Computed values

Crystal	Space group	System	Method	Remark	Result	measured
Pb2Si3Ge5	I-4m2	P_Ge center (site 1 of 3), 10% P-doped	PBE	-	density of states within about 0.4 eV of the Fermi level 0.189 states/eV per atom	-
Ta3NbS8	P-3m1	sheet, 3 layers	optB88-vdW	-	calculated band gap 0.00 eV	-
Hf3ZrO8	Amm2	Ta_Hf center (site 1 of 2), 1-in-6 replacement	PBEsol	doubtful: two programs disagree under PBEsol	largest spin moment on one atom 0.607 μB	-
Pt2Al3	P-3m1	-	vdW-DF-cx	doubtful: it includes the strain energy of another functional's geometry	energy of formation -0.98 eV per atom	formation enthalpy = -475 kJ/mol (quoted from the de Boer and Pretorius compilations)
RhCo3Si4	R3	Ga substituting for Si (next to 6 Co, 1 Rh and 6 Si), 1 in 16	rev-vdW-DF2	doubtful: it includes the strain energy of another functional's geometry	substitution energy 0.36 eV	-
Cs2TeSe2	Cmc21	-	revPBE	doubtful: it includes the strain energy of another functional's geometry	energy of formation -0.83 eV per atom	-
1T-VTe2	-	nanosheet, 2L	LDA	-	density of states within about 0.2 eV of the Fermi level 0.838 states/eV per atom; largest spin moment on one atom 0.016 μB	-
InAl5	C2/m	V_Al^{0} center (site 1 of 3), In-rich limit, 36-atom supercell	PBEsol	doubtful: it includes the strain energy of another functional's geometry	defect formation energy 0.47 eV	-